Experiment gives unstrained ZnTe (P63mc) a volume of 27.59 Å³/atom (diffraction). Calculations on wurtzite zinc telluride (P6_3mc) ((10-10) plane strained biaxially by -0.8%) with N12 yield a cell volume per atom of 27.9 Å^3/atom.